{"compound": "HfSnS4", "space_group": "P3m1, No. 156", "system": "uniaxially strained by +1.5% along [1-100]", "method": "rVV10", "calculated bandgap [eV]": 0.92}
{"compound": "ordered Sn0.5Si0.5O2", "space_group": "P2221, No. 17", "method": "DFT (PBEsol)", "E_form [eV/atom]": -2.06}
{"compound": "γ-InSe", "system": "uniaxially strained by +1.5% along [1-100]", "method": "HSE06+D3(BJ)", "calculated bandgap [eV]": 1.04, "measured": "unstrained InSe (γ, R3m): band gap 1.25 eV (single crystal, 298 K, PL peak energy, exfoliated multilayer flake about 20 nm thick, photoluminescence)"}
{"compound": "TiAl", "space_group": "Pmma, No. 51", "method": "DFT (PBEsol)", "volume per atom [Å³ per atom]": 15.8}
{"compound": "BaSrCdCl6", "space_group": "Imm2, No. 44", "method": "hybrid DFT (HSE06)", "volume per atom [Å³ per atom]": 28.4}
{"compound": "CuAu-type CuInS2", "system": "+1% equibiaxial strain in (001)", "method": "WC", "volume per atom [Å³ per atom]": 20.9, "measured": "unstrained CuInS2 (I-42d): volume 21.22 Å³/atom (diffraction)"}
{"compound": "AgHSe", "space_group": "Aem2, No. 39", "method": "r²SCAN+rVV10", "volume per atom [Å³ per atom]": 20.0}
{"compound": "IrPt4", "space_group": "I4/m, No. 87", "system": "uniaxially strained by -1% along [110]", "method": "DFT (r2SCAN)", "remark": "without LO-TO splitting", "highest phonon wavenumber at q = 0 (without LO–TO splitting) [cm^-1]": 178}
{"compound": "KAuC2", "space_group": "P42/mmc, No. 131", "system": "+2.4% equibiaxial strain in (001)", "method": "DFT (r2SCAN)", "remark": "without LO-TO splitting", "highest phonon wavenumber at q = 0 (without LO–TO splitting) [cm^-1]": 1966, "measured": "unstrained KAuC2 (P4/mmm): highest zone-centre phonon 1997 cm⁻¹ (powder, Raman)"}
{"compound": "Ga7As4Sb3", "space_group": "R3m, No. 160", "system": "under an applied pressure of 8 GPa", "method": "MACE-MPA-0 (machine-learned potential)", "volume per atom [Å³ per atom]": 23.4}
{"compound": "CaSnSi2O7", "space_group": "C2", "method": "DD-RSH-CAM", "calculated bandgap [eV]": 7.78}
{"compound": "MnAl", "space_group": "Pm-3m, No. 221", "system": "+0.8% equibiaxial strain in (110)", "method": "MACE-MPA-0 (machine-learned potential)", "lowest zone-center optical phonon frequency (negative if imaginary) [cm^-1]": 255.1}
{"compound": "half-Heusler ZrCoBi", "system": "uniaxially strained by -1% along [110]", "method": "HLE17", "calculated bandgap [eV]": 0.78}
{"compound": "CoPt2Cu", "space_group": "P4/mmm, No. 123", "method": "hybrid DFT (HSE06)", "lowest zone-center optical phonon frequency (negative if imaginary) [cm^-1]": 72.68}
{"compound": "TiAl2Si", "space_group": "Cmcm, No. 63", "method": "AM05", "volume per atom [Å³ per atom]": 15.2}
{"compound": "In3NbO4", "space_group": "Imm2, No. 44", "method": "hybrid DFT (HSE06)", "calculated minimum direct band gap [eV]": 2.582}
{"compound": "CdHg2ZnTe4", "space_group": "R3m, No. 160", "method": "DFT (PBEsol)", "lowest zone-center optical phonon frequency (negative if imaginary) [cm^-1]": 19.04}
{"compound": "Ga2Sb2Te5Se", "space_group": "Cm", "method": "r²SCAN+D3(BJ)", "m_h* (harmonic average over directions) [mₑ]": 0.453}
{"compound": "B2 NiMn", "method": "r²SCAN+SOC", "N(E) within ~0.2 eV of E_F [states/eV per atom]": 0.536, "highest spin moment of any atom [μB]": 3.855, "maximum absolute site-resolved orbital moment m_orb [μB]": 0.047}
{"compound": "Ni2Co3", "space_group": "I4/mmm, No. 139", "method": "DFT (LDA)", "volume per atom [Å³ per atom]": 10.2}
{"compound": "SrZrSi2O7", "space_group": "C2", "system": "+2% biaxial strain in the (001) plane, other dimensions held", "method": "DFT (PBEsol)", "E_strain [meV atom⁻¹]": 9.904, "average of the two in-plane principal stresses (tension taken as positive) [GPa]": 5.993}
{"compound": "La4O2Te3S", "space_group": "Cm, No. 8", "method": "r²SCAN+D3(BJ)", "m_h* (harmonic average over directions) [mₑ]": 0.484}
{"compound": "ordered Hf0.5Zr0.5O2", "space_group": "I-4m2, No. 119", "system": "-0.75% equibiaxial strain in (001)", "method": "PET-MAD-S 1.6 (machine-learned potential)", "volume per atom [Å³ per atom]": 14.1}
{"compound": "SrPbTi2SnO8", "space_group": "Cm, No. 8", "method": "DFT (PBEsol)", "E_form [eV/atom]": -2.51}
{"compound": "MgCd3HgTe5", "space_group": "R3m, No. 160", "method": "DFT (PBEsol)", "incompressibility [GPa]": 40}
{"compound": "Nb2Ta2CN3", "space_group": "Pm, No. 6", "method": "DFT (r2SCAN)", "ρ(300 K) [uOhm cm]": 24.4}
{"compound": "Sr2LuPO6", "space_group": "Fm-3m, No. 225", "method": "r²SCAN0", "calculated minimum direct band gap [eV]": 7.894}
{"compound": "PtNi2Ge3", "space_group": "P4/mmm", "method": "r²SCAN+rVV10", "E_form [eV/atom]": 0.01}
{"compound": "C3H12GaN", "space_group": "R3m, No. 160", "method": "HSE06+D3", "remark": "without LO-TO splitting", "highest phonon wavenumber at q = 0 (without LO–TO splitting) [cm^-1]": 3151}
{"compound": "HfPdCuSn2", "space_group": "I-4m2, No. 119", "method": "PET-OMat-S (machine-learned potential)", "volume per atom [Å³ per atom]": 19.7}
{"compound": "ScNi2Si", "space_group": "P63/mmc, No. 194", "method": "PET-OMat-S (machine-learned potential)", "lowest zone-center optical phonon frequency (negative if imaginary) [cm^-1]": 88.83}
{"compound": "Sc2S3", "space_group": "R-3c", "system": "+1.6% biaxial strain in the (11-20) plane, other dimensions held", "method": "WC", "calculated minimum direct band gap [eV]": 1.670, "measured": "unstrained Sc2S3 (Fddd): band gap 2.8 eV"}